DFT results

## SnGe3O6 (space group R3)
LDA results
electron effective mass: 1.17 m_e

## C4Se6 (space group P2_1/c), under 4 GPa
rVV10 results
remark: doubtful
electron effective mass: 1.18 m_e

## MgCdZnSe3 (space group P6_3mc)
r2SCAN results
onset of strong absorption (10 per μm): 3.183 eV
reflectance at 589 nm: 19.60 %
refractive index at 589 nm: 2.576
extinction coefficient at 589 nm: 0.165
refractive index at 193 nm: 2.382
extinction coefficient at 193 nm: 1.611

## Sc3Ag2In (space group P4/mmm), same cell size and shape as Sc3Zn2In
HSE06 results
computed band gap: 0.00 eV

## Hg4CdSe2Te3 (space group R3m)
Stillinger-Weber (force field) results
remark: without LO-TO splitting
highest zone-center phonon: 238 cm-1

## Ta6AgAu (space group Pm-3)
EAM (force field) results
lowest optical phonon at the zone centre (negative if imaginary): 68.79 cm⁻¹

## H4MnAs3NS6 (space group R3), +1.5% biaxial strain in the (0001) plane
r2SCAN results
volume: 18.7 Å³/atom
experiment: unstrained H4MnAs3NS6 (R3): volume 17.63 Å³/atom (93 K, diffraction)

## Co4AgAl5 (space group P4/mmm)
r2SCAN results
remark: without LO-TO splitting
highest zone-center phonon: 426 cm-1

## ZrCdAl2 (space group P4/mmm)
r2SCAN+rVV10 results
density of states within about 0.2 eV of the Fermi level: 0.246 states/eV per atom
mean Fermi velocity: 8.331 10⁵ m/s

## CoPd5 (space group R32), under 6 GPa
PBEsol results
lattice constant a: 4.641 Å
lattice constant c: 13.20 Å
density: 11.96 g/cm³
mean distance to the nearest neighbour: 2.672 Å
shortest distance from Co to its first shell of neighbours: 2.680 Å
longest distance from Co to its first shell of neighbours: 2.684 Å

## cubic potassium hexachlorostannate(IV) (space group Fm-3m), +2% isotropic strain within the (001) plane
PET-OMat-S (machine-learned potential) results
energy relative to the unstrained cell: 1.168 meV/atom
mean in-plane stress, positive in tension: 0.302 GPa

## Cs2CaClI3 (space group Immm)
PBEsol results
bulk modulus: 15 GPa

## Ce2Co2SiGeH2 (space group P4mm)
PBEsol results
remark: doubtful
density of states within about 0.2 eV of the Fermi level: 1.629 states/eV per atom

## EuCuAs (space group I41md)
PET-OMat-S (machine-learned potential) results
volume: 21.3 Å³/atom

## HgCdSeTe (space group Pmn2_1)
SevenNet-l3i5 (machine-learned potential) results
shear modulus (Hill average): 12.33 GPa
Young's modulus (Hill average): 33.29 GPa
Poisson's ratio (Hill average): 0.350
longitudinal speed of sound in a polycrystal: 2.876 km/s
transverse speed of sound in a polycrystal: 1.382 km/s
elastic Debye temperature: 143.6 K

## Pd3Al (space group Pm-3m), same cell size and shape as Pd3Sn
r2SCAN results
density of states within about 0.2 eV of the Fermi level: 0.817 states/eV per atom
mean Fermi velocity: 3.409 10⁵ m/s
shear modulus (Hill average): 36.10 GPa
Young's modulus (Hill average): 97.07 GPa
elastic constant C11: 129.9 GPa
elastic constant C12: 91.19 GPa